IrRh2NiAl4 in R-3m, (10-10) surface, 4.8 Å film by DFT-PBEsol -> surface energy 2.26 J/m²
CaNaP in F-43m by DFT-PBEsol -> electron effective mass 0.66 electron masses
AsCu₃Se₄ in I-42m by DFT-HSE06 -> density of states within about 0.4 eV of the Fermi level 0.043 states/eV per atom
Sb₄Te₃ in R-3m, Sb-site P (P_Sb) (site 2 of 4), 1 in every 32 substituted by DFT-HSE06 (remark: doubtful: it includes the strain energy of another functional's geometry) -> substitution energy 0.91 eV
Au₂Cs₃I in P4/mmm, Au-site Zn (Zn_Au), Zn doping level: 25% by DFT-r2SCAN -> lattice constant a 4.592 Å, lattice constant c 12.72 Å, mean distance from the doped site to its 14 nearest neighbours 4.092 Å, change in volume per atom 4.865 %
hafnium silicon telluride (HfSiTe) in P4/nmm by PET-OMat-S (machine-learned potential) (remark: doubtful: it relaxed to a cell whose proportions differ from the given one's by over 8%) -> volume 23.5 Å³ per atom; vs experimental value: volume = 21.84 Å³/atom (diffraction)
Br₂Cl₄KV₂ in C2 by DFT-PBEsol -> formation energy -1.39 eV per atom
Cu₆InSn in P-6m2, (11-20) facet, film 13.6 angstroms in thickness by DFT-r2SCAN -> mean distance to the nearest neighbour 2.537 Å, distance between the film's outermost nuclei 12.88 Å, shortest distance between two atoms 2.417 Å